Task: estimate the DFT (PBE) result for Si [Ia-3] (at 4.5 GPa) (remark: without LO-TO splitting).
Answer: highest-frequency Γ mode without LO–TO splitting 480 cm⁻¹
In experiments on Si (Fd-3m) at ambient pressure, the highest zone-centre phonon is 520 cm⁻¹ (Raman scattering).

Task: estimate the DFT (PBEsol) result for cubic spinel CdIn2O4.
Answer: crystallographic density Dx 6.947 g/cm³, average nearest-neighbour interatomic distance 2.188 angstrom, lattice parameter a 9.191 angstrom and average distance from the Cd site to its 4 nearest neighbors 2.193 angstrom
Experiment gives it a density of 6.92 g/cm³ (spinel, powder) and a = 9.165 Å (spinel).

Task: estimate the PW91+SOC result for L10 PtPd [P4/mmm].
Answer: density of states within about 0.2 eV of the Fermi energy 1.695 states/eV per atom

Task: estimate the DFT (PBEsol) result for a two-dimensional crystal of BiSb3Te6.
Answer: E_vac − E_VBM 5.18 eV

Task: estimate the DFT (PBE) result for LiPd2Sn [Fm-3m].
Answer: cell volume per atom 16.0 A^3/atom
Measurements on LiPd2Sn (Fm-3m) find a volume of 15.36 Å³/atom (diffraction).

Task: estimate the DFT (PBEsol) result for CuZnSTe [R3m].
Answer: formation enthalpy -0.35 eV per atom

Task: estimate the AM05 result for Heusler MnCo2Ge.
Answer: magnetic moment 1.25 μB per atom
Experiment gives it a saturation moment per atom of 1.232 μB.

Task: estimate the r2SCAN+rVV10 result for Sn2GeSiO8 [Pm] (+1.5% biaxial strain in the (001) plane).
Answer: computed energy band gap 1.62 eV

Task: estimate the HSE06@PBE result for Ca2LaRuO6 [R-3] (remark: not the ground state).
Answer: max. atomic spin moment ms 2.001 μB

Q: What does DFT (PBEsol) give for SiGe [Imm2]?
A: The distance from silicon to the furthest atom in its first coordination sphere is 2.422 angstrom.

Q: What does DFT (PBEsol) give for Na2PtH6 [Fm-3m] (remark: without LO-TO splitting)?
A: The highest-frequency Γ mode without LO–TO splitting is 2115 cm⁻¹.

Task: estimate the r2SCAN meta-GGA result for Nb4As3P [P1] (P1 order with 38% unlike pairs).
Answer: cell volume per atom 17.2 A^3/atom

Q: What does r2SCAN meta-GGA give for a sheet of WMoTe4 (+1.6% biaxial strain in its plane)?
A: The electron affinity χ is 4.05 eV.

Task: estimate the DFT (PBE) result for a two-dimensional crystal of Sn3Se4S2 (-2% uniaxial strain in its plane, at right angles to a shortest lattice vector).
Answer: hole effective mass mh* harmonically averaged over directions 0.398 m_0, energy relative to the unstrained structure 3.316 meV/atom and in-plane uniaxial stress (+ tensile, − compressive) -1.282 N/m

Task: estimate the optB86b-vdW+U result for ZnSnS2 [R3m].
Answer: hole effective mass mh* harmonically averaged over directions 0.621 m_0

Q: What does DFT-LDA give for Cu2TiPd [P4/mmm] (on the lattice of Cu2ZrPd)?
A: The density of states within about 0.2 eV of the Fermi energy is 1.150 states/eV per atom and the ⟨vF⟩ is 2.437 10⁵ m/s.

Q: What does r2SCAN meta-GGA give for HfSnS3O [Cm] (+2.4% uniaxial strain along [010])?
A: The computed energy band gap is 0.77 eV.

Task: estimate the HSE06@PBE result for Ge2As2Te5 [P-3m1] (at 1 GPa).
Answer: computed energy band gap 0.41 eV

Task: estimate the optB86b-vdW result for SiSn [Pmma].
Answer: cell volume per atom 27.1 A^3/atom

Q: What does DFT (PBEsol) give for Mo5B6 [Cmmm]?
A: The cell volume per atom is 9.7 A^3/atom.

Q: What does DFT (PBEsol) give for TaNb2N3 [R32] (-3% biaxial strain in the (0001) plane)?
A: The lowest zone-centre optic mode frequency (negative when imaginary) is 253.7 cm⁻¹.

Task: estimate the DFT (PBEsol) result for SnSb [Pmna].
Answer: lattice parameter a 6.002 angstrom, unit-cell edge length b 11.76 angstrom, lattice parameter c 3.131 angstrom, crystallographic density Dx 7.230 g/cm³, average nearest-neighbour interatomic distance 3.060 angstrom and minimum distance from Sn to its nearest neighbors 3.039 angstrom
As measured, SnSb (phase not stated) has a density of 6.94 g/cm³.

Task: estimate the DFT (PBE) result for Ti6GaBSb [P-6] (+0.5% uniaxial strain along [0001]).
Answer: density of states within about 0.2 eV of the Fermi energy 0.682 states/eV per atom, energy relative to the unstrained structure 0.093 meV/atom and uniaxial tensile stress (negative in compression) 0.765 GPa

Q: What does WC give for CdZnGe2O6 [R3]?
A: The cell volume per atom is 10.7 A^3/atom.